When Mn3InSn (space group No. 62) is calculated with DFT-PBE, the a-axis lattice constant is 7.421 angstrom, the b lattice parameter is 5.436 angstrom and the unit-cell edge length c is 8.514 angstrom. We ran DFT-r2SCAN on K2TiMoO6 (space group No. 123) (under an applied pressure of 15 GPa) and found that its a-axis lattice constant is 3.823 angstrom, its unit-cell edge length c is 7.688 angstrom, its mass density is 4.701 g/cm3, its mean nearest-neighbour (NN) spacing is 2.040 angstrom, its shortest O–neighbor distance in the first coordination shell is 1.845 angstrom and its distance from O to its farthest first-shell neighbor is 1.999 angstrom. We ran DFT-PBEsol on LaScAl2O6 (space group No. 44) (under an applied pressure of 4.5 GPa) and found that its a-axis lattice constant is 5.252 angstrom, its b lattice parameter is 7.337 angstrom, its unit-cell edge length c is 5.186 angstrom, its mass density is 5.548 g/cm3, its mean nearest-neighbour (NN) spacing is 1.944 angstrom and its shortest O–neighbor distance in the first coordination shell is 1.859 angstrom. When NbAs2 (space group No. 12) (-0.5% strain applied along the [100] axis) is calculated with DFT-PBEsol, the a-axis lattice constant is 9.287 angstrom, the b lattice parameter is 3.368 angstrom, the unit-cell edge length c is 7.770 angstrom, the mass density is 7.605 g/cm3, the mean nearest-neighbour (NN) spacing is 2.592 angstrom and the shortest As–neighbor distance in the first coordination shell is 2.444 angstrom. Experiment gives NbAs2 (C2/m) a = 9.356, b = 3.383, c = 7.797 Å (powder X-ray diffraction, on the paper's own axes). Experiment gives unstrained NbAs2 (monoclinic, C2/m) a density of 7.41 g/cm³. When Fe3NiN (space group Pm-3m) (at 4.5 GPa) is calculated with DFT-PBEsol, the a-axis lattice constant is 3.669 angstrom, the mass density is 8.077 g/cm3, the mean nearest-neighbour (NN) spacing is 1.986 angstrom, the shortest N–neighbor distance in the first coordination shell is 1.835 angstrom, the distance from N to its farthest first-shell neighbor is 1.835 angstrom and the volumetric strain is -3.736 %. Experiment gives Fe3NiN (cubic, Pm-3m) at ambient pressure a = 3.79 Å (293 K). When CoNiAl2 (space group No. 63) is calculated with DFT-PBE, the a-axis lattice constant is 5.692 angstrom, the b lattice parameter is 8.178 angstrom, the unit-cell edge length c is 4.087 angstrom, the mass density is 5.991 g/cm3, the mean nearest-neighbour (NN) spacing is 2.468 angstrom and the shortest Al–neighbor distance in the first coordination shell is 2.466 angstrom. When Cd3Cr2O7 (space group No. 63) is calculated with PBE+U, the a-axis lattice constant is 18.89 angstrom, the b lattice parameter is 5.416 angstrom and the unit-cell edge length c is 5.512 angstrom. When Sr2TiHfO6 (space group Amm2) (+2% biaxial strain in the (001) plane) is calculated with DFT-PBE, the a-axis lattice constant is 8.161 angstrom, the b lattice parameter is 5.881 angstrom, the unit-cell edge length c is 5.737 angstrom, the mass density is 6.002 g/cm3, the mean nearest-neighbour (NN) spacing is 2.099 angstrom and the shortest Sr–neighbor distance in the first coordination shell is 2.667 angstrom. When hexagonal LaBr3 (space group P63/m) is calculated with DFT-PBE, the a-axis lattice constant is 8.142 angstrom, the unit-cell edge length c is 4.503 angstrom, the mass density is 4.865 g/cm3 and the mean nearest-neighbour (NN) spacing is 3.105 angstrom. Experiment gives it a = 7.97, c = 4.51 Å (Y(OH)3 type) and a density of 5.1 g/cm³. We ran DFT-PBEsol on CoPt2Ni2 (space group No. 44) and found that its a-axis lattice constant is 2.636 angstrom, its b lattice parameter is 3.601 angstrom, its unit-cell edge length c is 13.16 angstrom, its mass density is 15.07 g/cm3 and its mean nearest-neighbour (NN) spacing is 2.451 angstrom. We ran DFT-PBEsol on Sr2RuSnO6 (space group No. 12) (+1% strain applied along the [100] axis) and found that its a-axis lattice constant is 9.820 angstrom, its b lattice parameter is 5.593 angstrom, its unit-cell edge length c is 5.713 angstrom, its mass density is 6.407 g/cm3, its mean nearest-neighbour (NN) spacing is 2.096 angstrom and its shortest Sn–neighbor distance in the first coordination shell is 2.063 angstrom. When PtCo2Al6 (space group No. 123) (under an applied pressure of 6 GPa) is calculated with DFT-PBE, the a-axis lattice constant is 4.125 angstrom, the unit-cell edge length c is 8.052 angstrom, the mass density is 5.755 g/cm3, the mean nearest-neighbour (NN) spacing is 2.439 angstrom, the shortest Al–neighbor distance in the first coordination shell is 2.427 angstrom and the distance from Al to its farthest first-shell neighbor is 2.917 angstrom. We ran DFT-PBEsol on GaAlBi2 (space group No. 156) (-4.5% strain applied along the [0001] axis) and found that its a-axis lattice constant is 4.519 angstrom, its unit-cell edge length c is 7.031 angstrom, its mass density is 6.875 g/cm3, its mean nearest-neighbour (NN) spacing is 2.705 angstrom, its shortest Ga–neighbor distance in the first coordination shell is 2.698 angstrom and its distance from Ga to its farthest first-shell neighbor is 2.734 angstrom. When NiW (space group Pmm2) (-0.5% biaxial strain in the (001) plane) is calculated with DFT-PBEsol, the a-axis lattice constant is 2.621 angstrom, the b lattice parameter is 3.677 angstrom, the unit-cell edge length c is 8.119 angstrom, the mass density is 15.44 g/cm3, the mean nearest-neighbour (NN) spacing is 2.544 angstrom and the shortest Ni–neighbor distance in the first coordination shell is 2.497 angstrom. We ran PBE+D3(BJ) on In4Ga4SSe7 (space group No. 156) and found that its a-axis lattice constant is 3.877 angstrom, its unit-cell edge length c is 32.34 angstrom, its mass density is 5.219 g/cm3, its mean nearest-neighbour (NN) spacing is 2.548 angstrom, its shortest Se–neighbor distance in the first coordination shell is 2.508 angstrom and its distance from Se to its farthest first-shell neighbor is 2.624 angstrom. We ran DFT-PBEsol on InGa2N3 (space group No. 8) (-1.5% (001) biaxial strain) and found that its a-axis lattice constant is 16.94 angstrom, its b lattice parameter is 3.241 angstrom, its unit-cell edge length c is 5.426 angstrom, its mass density is 6.609 g/cm3, its mean nearest-neighbour (NN) spacing is 1.960 angstrom and its shortest N–neighbor distance in the first coordination shell is 1.892 angstrom.